Calculated properties

Within r2SCAN meta-GGA, the niobium manganese carbide Nb3MnC in P4/nmm is found to have a volumetric mass density of 7.83 g/cm^3, an energy relative to competing phases of 142 meV/atom, an E_coh of 6.25 eV per atom and a D(EF) of 0.68 per eV per atom. Within r2SCAN meta-GGA, the cobalt palladium antimonide CoPdSb in P4/nmm is found to have a mean atomic volume of 16.0 Å^3/atom. Experiment gives TaS2 (P63/mmc) a volume of 19.18 Å³/atom (diffraction). Within r²SCAN+rVV10, 2H-TaS2 is found to have a mean atomic volume of 19.5 Å^3/atom. Ca2C2Te in C2/m was studied in r2SCAN meta-GGA, where its net magnetization equals 0.00 μ_B/atom. the Ti-Cr-Al compound Ti7CrAl24 in P4/mmm (double counting: fixed, bands: pbesol, kelvin: 600) was studied in PBEsol+DMFT at 600 K with a fixed double counting, paramagnetic, where its PM-state E_gap (DMFT) equals 0.0 eV, its DFT+DMFT mass enhancement factor equals 1.27, its coefficient of the T-linear electronic heat capacity per formula unit in DMFT equals 41.1 mJ/(mol K²), its long-time local moment from DMFT equals 0.91 μB and its DMFT local moment μ_loc (instantaneous) equals 2.29 μB. Within G0W0 from r²SCAN (with r²SCAN's spin-orbit coupling added), PtGeTe in Pca21 is found to have a calculated direct bandgap Eg,dir (G0W0 with SOC) of 0.69 eV and a calculated offset of the smallest direct gap above the band gap in G0W0 with SOC of 0.29 eV. Within r2SCAN meta-GGA, the Hf-Mn-Al compound Hf2Mn3Al in P63/mmc is found to have a ΔHf of -0.29 eV per atom. Within r2SCAN meta-GGA, the lanthanum fluoride LaF in P-3m1 (remark: the magnetic order is undecided) is found to have a largest site-resolved magnetic moment of 0.40 μB, a net magnetization of 0.03 T and an absolute value of the spin polarization at EF of 2 %.